Crystal  Symmetry  System  experiment  Method  Remark  Result
PdPtSi  I-4m2, #119  (100) surface, 4.0 Å slab  -  r²SCAN  -  work function 5.18 eV
ZnMgO2  Pmn2_1, #31  (100) surface, 6.5 Å slab  -  rigid-ion Morse (force field)  -  surface energy 1.27 J/m²
cubic rubidium tin iodide  -  -  RbSnI3 (Pnma): volume 41.84 Å³/atom (diffraction)  GGA-PBE  -  volume 49.0 Å³ per atom
AgSb2AlSe5  P3m1, #156  2D sheet, 2-layer  -  r2SCAN+rVV10  -  density of states within about 0.2 eV of the Fermi level 0.211 states/eV per atom
disilicon dinitride oxide  Cmc2_1, #36  (110) surface, 4.7 Å slab  -  GGA-PBEsol  -  mean distance to the nearest neighbour 1.638 Å; distance between the film's outermost nuclei 3.098 Å; shortest distance between two atoms 1.609 Å
fcc nickel  -  (001) surface, 5.2 Å slab  -  GGA-PBEsol  -  magnetic moment 0.70 μB per atom
hexagonal lanthana  -  (0001) surface, 6.0 Å slab  -  GGA-PBE  doubtful: it includes the strain energy of another functional's geometry  surface energy 0.59 J/m²
Cd4BeSe2Te3  Cm, #8  -  -  LDA  -  electron effective mass 0.07 electron masses
spinel Rh2MnO4  -  -  -  GGA-PBE  -  computed widest gap near the Fermi level 0.747 eV; computed gap between filled and empty levels 0.747 eV
Sc2LuF9  Cmmm, #65  neutral native Lu interstitial (Lu_i), 24-atom supercell, referenced to the pure elements  -  GGA-PBEsol  doubtful  formation energy 2.16 eV
TaNbWS6  Cm  sheet, 1 layer  -  r2SCAN+rVV10  -  ionization energy 6.01 eV
VScB2  Pmn2_1, #31  (100) surface, 7.6 Å slab  -  GGA-PBEsol  -  density of states within about 0.2 eV of the Fermi level 0.453 states/eV per atom